crystal; symmetry; case; theory; result; lab value
lanthanum gallium selenide (LaGaSe2); Pm; -; DFT-r2SCAN; average volume per atom 25.0 Å³ per atom; -
scandium titanium oxide (Sc2TiO5); Pnma; -; DFT-HSE06; calculated minimum direct band gap 5.20 eV; -
spinel CuIn5S8; -; -; r²SCAN+rVV10; "calculated density 4.86 g/cc; energy above the convex hull of competing phases -15 meV/atom; cohesion energy 3.73 eV/atom"; Cu0.5In2.5S4 (alloy, spinel, Fd-3m): density = 4.85 g/cm³ (X-ray density)
In5SnSb3Te; C2221; -; r²SCAN+rVV10; compression modulus 43 GPa; -
Sc3SeS2; Immm; -; r²SCAN+rVV10; formation enthalpy -2.04 eV/atom; -
cubic SrF2; Fm-3m; -; r²SCAN0; average volume per atom 16.0 Å³ per atom; volume = 16.26 Å³/atom (diffraction)
strontium titanium oxide (Sr3TiO5); I4/mcm; -; r²SCAN+rVV10; compression modulus 87 GPa; -
strontium calcium cadmium oxide (SrCa2CdO4); Cmmm; (201) surface plane; DFT-r2SCAN; ionisation energy 4.03 eV; -
palladium bismuth selenide (Pd2BiSe); P-6m2; (10-11) surface plane; r²SCAN+rVV10; surface formation energy 0.75 J/m^2; -
A15 Nb3Pt(111) surface; Pm-3n; -; DFT-r2SCAN; surface formation energy 2.57 J/m^2; -
calcium iridium germanide (Ca3Ir4Ge4); I-43m; -; DFT-r2SCAN; formation enthalpy -0.75 eV/atom; -
yttrium silver telluride (YAgTe2); P-421m; (101) surface plane; r²SCAN+rVV10; surface formation energy 0.61 J/m^2; -